Computed values

sodium barium arsenide Na₄BaAs₂ [No. 166], +3% biaxial strain in the (10-10) plane by r²SCAN → calculated min. direct gap 0.928 eV
Sr4Hf3O10 [I4/mmm], at 10 GPa by r²SCAN → calculated min. direct gap 4.531 eV
strontium calcium palladium oxide SrCaPd₂O₆ [No. 38], -2.4% uniaxial strain along [010] by HSE → calculated band gap Eg 2.17 eV
MnPtSe4 [C2/m] by PBEsol+SOC → largest local spin magnetic moment μ_spin 3.055 Bohr magnetons, largest orbital moment magnitude on any atom 0.028 Bohr magnetons
CO2 [P42/mnm], at 6 GPa by r2SCAN+rVV10 (remark: without LO-TO splitting) → highest optical phonon frequency at Γ 2379 cm^-1; vs expt.: CO2 (alpha-CO2 (cubic), Pa-3): highest zone-centre phonon = 2344 cm⁻¹ (film, 65 K, infrared transmission spectroscopy)
intermetallic Sc₆Ru₄CuAu [No. 139], +1.5% shear strain between [100] and [001] by MACE-MPA-0 (machine-learned potential) → E_strained − E_unstrained 0.550 meV per atom, shear stress σs 0.683 GPa
cesium mercury gallium fluoride CsHgGaF₆ [No. 149] by GGA-PBEsol → average electron effective mass 0.76 m_e
intermetallic LaCoIr [No. 74], at 20 GPa by mBEEF → near-Fermi-level density of states (DOS, window half-width ≈ 0.2 eV) 0.592 states/eV per atom
PtCo₄Ru₂GeSi₄ [No. 107] by GGA-PBEsol → calculated band gap Eg 0.00 eV
C₂₀H₂₈Se₄ [No. 2] by DD-PBE0 → calculated min. direct gap 3.160 eV
magnesium cadmium copper oxide MgCdCu₂O₄ [No. 65] by PET-OMat-S (machine-learned potential) (remark: without LO-TO splitting) → highest optical phonon frequency at Γ 534 cm^-1
cesium calcium zinc sulfide Cs₂CaZn₂S₄ [No. 12], +2% uniaxial strain along [010], other dimensions held by r2SCAN+D3(BJ)-ATM → E_strained − E_unstrained 2.258 meV per atom, uniaxial stress σ (positive in tension) 1.349 GPa